MgZn2S2Te (space group Imm2), Cu on the Mg site, substituted fraction x = 1/5; r2SCAN; lattice constant a: 3.914 Å; lattice constant b: 4.059 Å; lattice constant c: 17.41 Å; mean distance from the doped site to its 4 nearest neighbours: 2.455 Å; change in volume per atom: -2.078 %
LiCa2TcH6 (space group Fm-3m); r2SCAN; lattice constant a: 7.299 Å
TlCdZrF7 (space group Cmcm); HSE06; lattice constant a: 6.861 Å; lattice constant b: 11.24 Å; lattice constant c: 8.549 Å; vs expt.: a = 6.784 Å (single crystal, single-crystal X-ray diffraction, on the paper's own axes)
Sc3In5 (space group Cmmm), Ga substituting for In (site 3 of 3), 1 in 20; r2SCAN; lattice constant a: 8.857 Å; lattice constant b: 8.950 Å; lattice constant c: 4.501 Å; mean distance from the doped site to its 12 nearest neighbours: 3.127 Å; change in volume per atom: -0.947 %
CsNaCd2Sb2 (space group C2/m); r2SCAN; lattice constant a: 8.441 Å; lattice constant b: 4.884 Å; lattice constant c: 9.559 Å; density: 5.261 g/cm³; mean distance to the nearest neighbour: 3.102 Å; mean distance from Cd to its 7 nearest neighbours: 3.072 Å
CaCdPH (space group P6_3mc), Sc on the Ca site, substituted fraction x = 1/8; r2SCAN; lattice constant a: 4.219 Å; lattice constant c: 9.657 Å; mean distance from the doped site to its 3 nearest neighbours: 2.204 Å; change in volume per atom: -2.160 %
ScMn6Sn6 (space group P6/mmm), Ge on the Sn site (site 3 of 3), substituted fraction x = 1/18; PBEsol; lattice constant a: 5.308 Å; lattice constant c: 8.783 Å; mean distance from the doped site to its 14 nearest neighbours: 3.035 Å; change in volume per atom: -0.840 %
BaVS2O8 (space group R-3); HSE06; lattice constant a: 4.937 Å; lattice constant c: 22.48 Å
Cs2La2SSe3 (space group P3m1); r2SCAN; lattice constant a: 4.443 Å; lattice constant c: 16.60 Å
SrLuCuSe3 (space group Cmcm), P on the Se site (5-fold site), substituted fraction x = 1/18; r2SCAN; lattice constant a: 4.026 Å; lattice constant b: 13.59 Å; lattice constant c: 10.45 Å; mean distance from the doped site to its nearest neighbour: 2.278 Å; change in volume per atom: 0.092 %
ZrMnIr (space group C2/m), Re substituting for Mn, 1 in 12; PBEsol; lattice constant a: 8.679 Å; lattice constant b: 5.305 Å; lattice constant c: 4.880 Å; mean distance from the doped site to its 6 nearest neighbours: 2.559 Å; change in volume per atom: 0.738 %
Ag2CdSiS4 (space group Pmn2_1), Cl on the S site (site 1 of 3), substituted fraction x = 1/16; r2SCAN; lattice constant a: 7.745 Å; lattice constant b: 7.148 Å; lattice constant c: 6.625 Å; mean distance from the doped site to its nearest neighbour: 2.126 Å; change in volume per atom: 3.012 %
Zr2V3Ir (space group P63/mmc); r2SCAN; lattice constant a: 5.189 Å; lattice constant c: 8.503 Å; density: 8.836 g/cm³; mean distance to the nearest neighbour: 2.711 Å; mean distance from V to its 6 nearest neighbours: 2.602 Å
MgZrGa2 (space group P4/mmm); r2SCAN; lattice constant a: 4.221 Å; lattice constant c: 4.000 Å
Pb7Se3Te4 (space group P1); HSE06; lattice constant a: 4.497 Å; lattice constant b: 4.497 Å; lattice constant c: 25.94 Å
FrLiHgSe2 (space group I-4m2), Cl on the Se site, substituted fraction x = 1/10; r2SCAN; lattice constant a: 4.508 Å; lattice constant c: 14.98 Å; mean distance from the doped site to its 4 nearest neighbours: 2.875 Å; change in volume per atom: 2.820 %